DFT results

NaTaN2 (R-3m) / TPSS (remark: doubtful: it includes the strain energy of another functional's geometry) / ΔHf -0.6 eV atom⁻¹
SnSi4C7 (P-6) / GFN1-xTB (tight binding) / lowest zone-center optical phonon frequency (negative if imaginary) -133.5 cm-1
Zn4S2SeTe (P3m1) / SevenNet-0+D3(BJ) (machine-learned potential) / lowest zone-center optical phonon frequency (negative if imaginary) 34.01 cm-1
zinc-blende ZnS, (111) in-plane biaxial strain of +1% / DFT (PBEsol) / volume 19 Å³/atom [experiment: unstrained ZnS (F-43m): volume 19.09 Å³/atom (diffraction)]
PbSiGe2 (P-4m2), (001) in-plane biaxial strain of +1% / PET-MAD-S 1.6 (machine-learned potential) / ΔE vs. the undeformed cell 1.470 meV per atom / average in-plane stress (σxx + σyy)/2 (tensile > 0) 0.891 GPa
BiPF10 (P-1), (010) in-plane biaxial strain of +3% / HSE06@PBE / calculated bandgap energy 3.9 eV
SnS (P4/nmm) / r2SCAN+rVV10 (remark: without LO-TO splitting) / ω_max(Γ) 218 cm-1
Bi4SeTe5, 2D sheet / PBEsol+D3 (remark: doubtful) / ionisation energy 5.7 eV
Ge2ZrHfO6 (P4/mmm) / DFT (PBE) / volumetric mass density 6.068 g/cm3 / average nearest-neighbor distance 2.227 Å / unit-cell edge length a 4.119 Å / lattice parameter c 8.241 Å / mean bond length between the Ge site and its 12 nearest neighbours 2.913 Å
Zn2InCrO5 (P6_3/mmc) / r2SCAN meta-GGA / net spin moment 0.3 Bohr magnetons per atom
GeSi7 (R3) / DFT (PBE) / lowest zone-center optical phonon frequency (negative if imaginary) 124.9 cm-1
Sn2GeSi (C222) / PET-MAD-S 1.6 (machine-learned potential) / volume 23 Å³/atom